DFT results

ClO₃RbU (#11), +1% uniaxial strain along [100]
functional: HSE
computed smallest direct gap: 3.836 eV

palmierite-type strontium orthovanadate, +2% biaxial strain in the (10-10) plane
functional: r²SCAN
volume: 14.4 Å³/atom
experimental value: unstrained Sr3V2O8 (R-3m): volume 14.10 Å³/atom (diffraction)

Au₂Cs₄PSb (#38)
functional: GGA-PBEsol
electron effective mass: 0.44 m_e

Bi₄In₄S₃Se₈Te (#6)
functional: HSE06+D3(BJ)
computed smallest direct gap: 0.950 eV

O₁₂Sn₃SrTi₄ (#38), at 12 GPa
functional: r²SCAN
volume: 11.6 Å³/atom

AlHRbSb (#186)
functional: GGA-PBEsol
hole mass (harmonic mean over directions): 0.261 m_e
shear modulus (Hill average): 17.90 GPa
Young's modulus (Hill average): 44.24 GPa
elastic constant C11: 62.66 GPa
elastic constant C12: 24.15 GPa

La₃Pb₃Ru₂ (#12)
functional: GGA-PBEsol
remark: without LO-TO splitting
highest zone-center phonon: 197 cm-1

B₄Mn₂Mo (#71)
functional: GGA-PBEsol
formation energy: -0.51 eV/atom

Cd₂Gd (#227)
functional: GGA-PBEsol
density of states within about 0.2 eV of the Fermi level: 1.066 states/eV per atom
spin polarisation near the Fermi level: 20.02 %
largest spin moment on one atom: 6.911 μB

BaO₄Sr₃ (#221)
functional: r2SCAN+rVV10
computed band gap: 2.84 eV

Sc2IrCo (P4/mmm)
functional: DFT-LDA
computed band gap: 0.00 eV

Ir₄Mg₃Si (#139), on the lattice of Ir4Zn3Si
functional: HSE
computed band gap: 0.00 eV

NbIrPb (F-43m)
functional: DFT-LDA
volume: 19.9 Å³/atom

AgAuTa₃ (#42), Fmm2 order
functional: HSE
remark: doubtful: it includes the strain energy of another functional's geometry
formation energy: -0.02 eV/atom

GeNbF6 (Fm-3m)
functional: WC
remark: doubtful: the average over energy may be far from the value at the Fermi level itself, and can even change the other way
density of states within about 0.2 eV of the Fermi level: 1.764 states/eV per atom

LiBa2CuP2 (P-6m2)
functional: HSE
volume: 24.2 Å³/atom

CsGaSe₃ (#9)
functional: HSE
lattice constant a: 8.471 Å
lattice constant b: 13.18 Å
lattice constant c: 6.962 Å
density: 4.129 g/cm³
mean distance to the nearest neighbour: 2.647 Å
β of the conventional cell: 114.5 °

Hf2Ir2Co2InGa (I-4)
functional: GGA-PBEsol
formation energy: -0.48 eV/atom

tungsten ditelluride (#187), -0.5% biaxial strain in the (0001) plane
functional: r2SCAN+rVV10
computed band gap: 1.08 eV
experimental value: WTe2 (Pmn21): band gap 0.07 eV (nanostructure, 1 layer, micro-focus laser ARPES at 30-40 K)

Co₃Fe₄Pd (#139)
functional: r²SCAN
remark: doubtful: it includes the strain energy of another functional's geometry
formation energy: -0.10 eV/atom

Al₄Cu₂Ti₃ (#12)
functional: GAM
density of states within about 0.2 eV of the Fermi level: 0.591 states/eV per atom

Ge₂Sb₂Sr (#166)
functional: rev-vdW-DF2
computed band gap: 0.00 eV

AgAlSe₂SiTe₂ (#1)
functional: HSE
computed band gap: 2.39 eV

Pb₄Se₂SnTe₃ (#44), +4.5% biaxial strain in the (010) plane, other dimensions held
functional: WC
hole mass (harmonic mean over directions): 0.199 m_e

Kr (Fm-3m)
functional: PET-OMat-S+D3(BJ) (machine-learned potential)
shear modulus (Hill average): 1.00 GPa
Young's modulus (Hill average): 2.78 GPa
elastic constant C11: 4.81 GPa
elastic constant C12: 3.61 GPa
elastic constant C44: 1.41 GPa
Poisson's ratio (Hill average): 0.385

carbon dioxide (#62)
functional: HSE06+D3(BJ)
electron effective mass: 0.75 m_e

CSe2 (Pbcn)
functional: BEEF-vdW
hole mass (harmonic mean over directions): 1.286 m_e

MgZnSn2P4O16 (C2/m)
functional: GGA-PBEsol
hole mass (harmonic mean over directions): 1.915 m_e

CdI₃ (#5), +1.6% biaxial strain in the (100) plane
functional: HSE
computed band gap: 2.79 eV

TeAsCl (P3m1)
functional: TASK
electron effective mass: 0.24 m_e

B₄CCl₆O (#160)
functional: r2SCAN+D3(BJ)
remark: doubtful
electron effective mass: 2.28 m_e

Ga₂Lu₃Mg₃Ni (#189)
functional: GGA-PBEsol
remark: doubtful
density of states within about 0.2 eV of the Fermi level: 0.583 states/eV per atom